Computed values

At the r2SCAN+rVV10 level, a neutral vacant Ni site (site 1 of 3) in Ni3Si (I4/mmm) (32-atom cell, Ni-rich growth conditions) (remark: doubtful: it includes the strain energy of another functional's geometry) shows a defect formation enthalpy ΔHf of 1.49 eV. As measured, bulk RuScSi (Pnma) has a band gap of 0 eV (a metal, no gap). According to r2SCAN meta-GGA, hexagonal RuScSi(10-10) surface (film thickness 17.8 Å) has a theoretical bandgap energy of 0.00 eV. According to r2SCAN+D3(BJ), Pb substituting for Bi in Bi2Sb2SeTe5 (C2/m) (1 in 6) has a unit-cell parameter a of 7.423 Å, a b of 4.286 Å, a c lattice constant of 20.59 Å, an average bond length at the dopant site (6 nearest neighbors) of 3.119 Å and a relative change in volume per atom of -1.170 %. At the HSE06 hybrid DFT level, Mn2MgF6(0001) surface (R-3) (film thickness 10.1 Å) shows a surface energy γ of 0.17 J/m². At the r2SCAN+D3(BJ) level, a 2D form of Sb2SSeI2 (Pm) (2-layer-thick film) (remark: doubtful) shows an electron affinity (EA) of 4.25 eV. At the PBEsol+DMFT level, RbH4VO2F4 (C2/c) shows a largest long-lived d-shell local moment in the paramagnetic state of 1.972 Bohr magnetons and a largest equal-time local magnetic moment of any d shell of 2.104 Bohr magnetons. At the optPBE-vdW level, a neutral vacant Pb site in a sheet of ZnPbTe2 (36-site supercell) shows a total spin moment ms of the cell of 2 Bohr magnetons and a largest local spin magnetic moment μ_spin of 0.243 Bohr magnetons. According to r2SCAN meta-GGA, Hg-site In in Hg3AsS4Br (P63mc) (sublattice concentration 1/12) (remark: doubtful) has a total spin moment ms of the cell of 0.111 Bohr magnetons and a largest local spin magnetic moment μ_spin of 0.029 Bohr magnetons.